Measurements on La2O3 (P-3m1) find a bulk modulus of 102 GPa (powder, high-pressure X-ray diffraction). DFT (PBE) gives hexagonal La₂O₃ a bulk modulus of 114 GPa.